When Pd3Co (space group P63/mmc, #194) (+0.75% biaxial strain in the (0001) plane) is calculated with GGA-PBEsol, the atomic volume is 13.9 A^3/atom.

We ran PBEsol+U+SOC on Hg5ZnSTe5 (space group P3m1, #156) (on the lattice of Cd5ZnSTe5) (remark: doubtful: the gap is so narrow that the bands may be crossed or inverted) and found that its computed minimum direct energy gap is 0.120 eV.

When Mg6Rh2Pt (space group P-3m1, #164) is calculated with r²SCAN (remark: doubtful: two programs disagree under PBEsol), the 193 nm refractive index is 0.977.

We ran rVV10 on Hf2TaSnS8 (space group P3m1, #156) and found that its lowest zone-center optical phonon frequency (negative if imaginary) is 16.80 cm^-1.

We ran GGA-PBEsol on Ag3TeO3F3 (space group R3) and found that its VRH shear modulus G is 7.59 GPa, its modulus of elasticity (Hill average) is 21.61 GPa, its elastic stiffness constant C11 is 99.73 GPa, its elastic stiffness constant C12 is 88.57 GPa, its elastic stiffness constant C13 is 39.77 GPa and its elastic stiffness constant C33 is 33.04 GPa.

We ran PET-OMat-S (machine-learned potential) on Co5Al6 (space group Immm, #71) and found that its atomic volume is 12.5 A^3/atom.

When Y3Fe3Sn (space group Cmcm, #63) is calculated with r²SCAN (remark: doubtful), the formation energy is -0.09 eV atom⁻¹.

When Zr2BiSb3 (space group Fmm2, #42) is calculated with r²SCAN, the atomic volume is 25.0 A^3/atom.

We ran r²SCAN on X2-yttrium oxyorthosilicate (-1% biaxial strain in the (001) plane) and found that its strain energy is 2.185 meV atom⁻¹ and its half-trace of the in-plane stress tensor (compression negative) is -2.315 GPa.

We ran SevenNet-0 (machine-learned potential) on Sr2Sc2O5 (space group Pbam, #55) (at 6 GPa) and found that its atomic volume is 13.9 A^3/atom.

We ran MACE-MPA-0+D3(BJ) (machine-learned potential) on zinc-blende HgSe (space group F-43m) (+3.6% shear strain between [110] and [001]) and found that its strain energy is 2.178 meV atom⁻¹ and its shear stress component is 0.656 GPa.

We ran GGA-PBEsol on Pd2ScTe3 (space group P-3m1, #164) (remark: without LO-TO splitting) and found that its top zone-centre optical mode is 207 cm^-1.

We ran optB86b-vdW on Zr3TiC2Sn2 (space group P3m1, #156) (+1.2% uniaxial strain along [11-20]) and found that its computed Eg is 0.00 eV.

We ran GGA-PBEsol on MgSnCl6 (space group P312, #149) and found that its formation energy is -1.26 eV atom⁻¹.

When FeAu7 (space group Fm-3m, #225) is calculated with MACE-MPA-0 (machine-learned potential) (remark: without LO-TO splitting), the top zone-centre optical mode is 140 cm^-1.

We ran SCAN on Rb2PdHg2Cl8 (space group C2/m) and found that its computed minimum direct energy gap is 2.195 eV.

We ran r2SCAN+rVV10 on BaNbO3 (space group Pm-3m, #221) (at 12 GPa) and found that its computed Eg is 0.00 eV.

When ErPS4 (space group I41/amd, #141) is calculated with MACE-MPA-0 (machine-learned potential) (remark: without LO-TO splitting), the top zone-centre optical mode is 486 cm^-1.

We ran r²SCAN on HfZr6In (space group Cmmm) (Cmmm order) and found that its formation energy is -0.11 eV atom⁻¹.

Measurements on Rb2SnCl6 (Fm-3m) find an optical gap of 4.42 eV (powder, diffuse reflectance). We ran GGA-PBEsol on vacancy-ordered double perovskite rubidium hexachlorostannate(IV) and found that its computed minimum direct energy gap is 2.438 eV.

In the lab, HgS (phase not stated) shows a formation enthalpy of -58.2 kJ/mol (298 K). When HgS (mercury(II) sulfide) (space group P3m1, #156) is calculated with LDA (remark: doubtful: it includes the strain energy of another functional's geometry), the formation energy is -0.23 eV atom⁻¹.

We ran LDA on ScB4N5 (space group Imm2) (remark: doubtful: the gap is so narrow that the bands may be crossed or inverted) and found that its computed minimum direct energy gap is 0.048 eV.

When Na2GaBO4 (space group I-4, #82) is calculated with LDA, the formation energy is -2.27 eV atom⁻¹.

We ran GGA-PBEsol on Cs3MoO3H3 (space group R3, #146) and found that its formation energy is -1.22 eV atom⁻¹.